r2SCAN predicts that Au2HfAl (Fm-3m) has a formation energy from the elements of -0.52 eV/atom. r2SCAN gives LaSbOSe2 (P-42m) a calculated minimum direct band gap of 0.43 eV. Experimentally, LaSbOSe2 (P4/nmm) has a band gap of 1.0 eV (powder, diffuse reflectance). r²SCAN+rVV10 predicts that YMn2O6H (P21, monoclinic) has a largest site-resolved magnetic moment of 2.40 μ_B, a μ<sub>0M</sub> of 0.00 T and an energy of the lowest non-ferromagnetic order relative to the ferromagnetic state of -25.8 meV per magnetic atom. r²SCAN+D4 predicts that SiBr<sub>3</sub>F (Pnma) has a theoretical density of 3.06 g cm⁻³ and a signed distance to the hull of all other phases (positive above) of 20 meV per atom. r²SCAN+U+V (U and V by linear response) gives AgMnF3 (I4/mcm) (element: Mn) a maximum atomic moment m<sub>max</sub> within r²SCAN+U+V of 4.23 μ_B. r2SCAN predicts that AlPtLa (P2<sub>1</sub>3) has a theoretical density of 8.25 g cm⁻³, an E<sub>coh</sub> per atom of 5.50 eV/atom and a total DOS at the Fermi energy of 0.431 per eV per atom. r2SCAN predicts that BiTlF<sub>6</sub> (Pmn2<sub>1</sub>) has a B<sub>0</sub> of 74 GPa. r2SCAN predicts that BeTiGe (Pnma) has a formation energy from the elements of -0.48 eV/atom. r²SCAN+rVV10 gives BaTiS3 (Cmc21) a magnetic moment of 0.00 μB/atom. r2SCAN predicts that Cu<sub>2</sub>Mg<sub>4</sub>GdLi (Immm) (remark: the magnetic order is undecided) has a magnetic moment of 0.00 μB/atom. r²SCAN+U predicts that VNiLiF<sub>7</sub> (C222<sub>1</sub>) has a magnetic moment of 0.00 μB/atom. r2SCAN gives Hf5Bi3N (P63/mcm) a V/N of 20.3 Å3/atom.